r2SCAN predicts that Ba2Ti2S5O (I4/mmm) has a formation energy of -2.12 eV/atom.
PBEsol predicts that a (110) film of CsI (about 10 Å thick, with Rb for the outermost Cs) has an ionization energy of 5.10 eV.
MACE-MPA-0 (machine-learned potential) gives a neutral niobium vacancy (V_{Nb}) in tetragonal titanium niobium carbide TiNbC2 (P4/mmm, no. 123) (vs. pure elements, 32 atoms/cell) a formation energy of 6.13 eV.
SevenNet-l3i5 (machine-learned potential) gives In5PAs4 (R3m) (remark: without LO-TO splitting) a highest zone-center phonon frequency of 311 cm-1.
PBE gives a monoclinic magnesium zinc oxide Mg5ZnO6(100) slab (C2/m, no. 12) (9.0 Å thick film) an ionization energy of 4.44 eV.
PBEsol gives hexagonal Th-Ag compound ThAg2 (P6/mmm, no. 191) a mean Fermi velocity of 4.276 10⁵ m/s.
PBEsol predicts that a scheelite hafnium germanate(001) slab (8.0 Å thick film) (remark: doubtful: it includes the strain energy of another functional's geometry) has a surface energy of 1.31 J/m2.
HSE06 gives a FeSi-type ruthenium monosilicide(001) slab (9.5 Å thick film) a calculated band gap of 0.00 eV. Measurements on bulk RuSi (P213) find a band gap of 0.26 eV (electrical transport).
PET-OMat-S+D3(BJ) (machine-learned potential) gives monoclinic InGaAl2P3As (Pm, no. 6) a volume of 22.1 Å³/atom.
rev-vdW-DF2 gives a free-standing 2D crystal of 2H-tungsten disulphide (3-layer stack) an ionization energy of 5.43 eV. As measured, WS2 (R3m) has an ionisation energy of 5.74 eV (film, 1 layer).
optB88-vdW predicts that a chlorine substitutional on oxygen (Cl_{O}) in cubic STO (Pm-3m, no. 221) (on 1 of 24 sublattice sites) (remark: doubtful: it includes the strain energy of another functional's geometry) has a substitution energy of 4.08 eV.
r2SCAN gives monoclinic TaNbWVO8 (Pm, no. 6) (remark: doubtful: it includes the strain energy of another functional's geometry) a formation energy of -2.57 eV/atom.
PBEsol gives an orthorhombic tungsten molybdenum silicide WMoSi4(100) slab (Cmmm, no. 65) (9.0 Å thick film) a work function of 4.38 eV.
LDA predicts that a cubic iron(001) slab (Fm-3m, no. 225) (18.7 Å thick film) (remark: doubtful) has a work function of 5.28 eV. When Fe (Im-3m) is measured, the work function is 4.67 eV ((001) face).
PBE+rVV10L+U predicts that monoclinic MoWHO5 (Cm, no. 8) (closely spaced impurity pair) (remark: doubtful: it includes the strain energy of another functional's geometry) has an interaction energy of the pair (negative for attraction) of -0.028 eV.
PBEsol gives chalcopyrite CuInSe2 (I-42d) a formation energy of -0.41 eV/atom. As measured, it has a formation enthalpy of -200 kJ/mol.
PBE+D3(BJ) gives O substituting for Cl (site 2 of 4) in SbI3Cl8 (P-1) (1 in 24) a substitution energy of 0.97 eV.
PBEsol predicts that tetragonal sodium tantalum niobium oxide Na2TaNbO6 (P4/m, no. 83) has a shear modulus (Hill average) of 111.3 GPa, a Young's modulus (Hill average) of 264.1 GPa and a highest zone-centre vibration of the computed cell of 889.9 cm⁻¹.
LDA gives the (001) surface of WGeSi (Cmcm) (4.6 Å film) a density of states within about 0.2 eV of the Fermi level of 0.908 states/eV per atom.
PBEsol gives a thin (11-20)-oriented layer of zirconium diboride (thickness ~8 Å, Sc replacing the outermost Zr atoms) a density of states within about 0.2 eV of the Fermi level of 0.395 states/eV per atom.
HSE06@PBE predicts that a sheet of BN (Fmm2) (4 layers) has an electron affinity of 1.51 eV. In experiments on BN (cubic, F-43m), the electron affinity is -0.3 eV.
vdW-DF2 gives a thin (100)-oriented layer of manganese aluminum germanide (thickness ~10 Å, Cr replacing the outermost Mn atoms) a density of states within about 0.2 eV of the Fermi level of 0.538 states/eV per atom, a spin polarisation near the Fermi level of -9.34 % and a largest spin moment on one atom of 2.818 μB.
PBEsol predicts that neutral vanadium on the molybdenum site in orthorhombic vanadium molybdenum boride VMoB4 (Pmmm, no. 47) (24 atoms/cell) has a mean outward shift of the defect site's first shell of neighbours of -0.031 Å and a largest shift of a host atom of 0.036 Å.
PBE predicts that a corundum-type indium(III) oxide(0001) slab (R-3c, no. 167) (9.7 Å thick film) (remark: doubtful: it includes the strain energy of another functional's geometry) has a surface energy of 1.14 J/m2.
PBEsol predicts that the (100) face of vanadium dioxide(R) (4.5 Å thick film) has a mean distance to the nearest neighbour of 1.790 Å, a distance between the film's outermost nuclei of 4.146 Å and a shortest distance between two atoms of 1.788 Å.
PBE predicts that a monoclinic Ni-Al compound Ni3Al4(001) slab (C2/m, no. 12) (13.7 Å thick film) has a surface energy of 1.40 J/m2.
WC predicts that a thin (010)-oriented layer of Pd-In compound PdIn2 (~7 Å thick ({100} of the parent tetragonal lattice)) (remark: doubtful) has a density of states within about 0.2 eV of the Fermi level of 0.350 states/eV per atom.
r2SCAN gives a zinc-blende silicon carbide(110) slab (film thickness: 4.6 Å, termination: H) a calculated smallest direct gap of 3.285 eV. When bulk SiC (cubic, F-43m) is measured, the smallest direct gap is 6.0 eV (300 K).
HSE06@PBE predicts that a neutral oxygen vacancy (V_{O}) (site 4 of 4) in monoclinic hafnium tin oxide HfSn3O8 (P2/m, no. 10) (24 atoms/cell) has a calculated widest gap near the Fermi level of 1.592 eV and a calculated gap between filled and empty levels of 1.592 eV.
PBE predicts that a neutral hafnium vacancy (V_{Hf}) (site 2 of 2) in tetragonal hafnium zirconium oxide Hf3ZrO8 (I-42m, no. 121) (vs. pure elements, 24 atoms/cell) has a formation energy of 16.13 eV.
PBEsol gives DyNiSb (F-43m) (remark: doubtful) a density of states within about 0.4 eV of the Fermi level of 2.009 states/eV per atom and a spin polarisation near the Fermi level of -90.80 %.
PBEsol predicts that rhombohedral zirconium aluminum carbide Zr5Al2C3 (R-3m, no. 166) has a lattice constant a of 3.301 Å and a lattice constant c of 51.42 Å.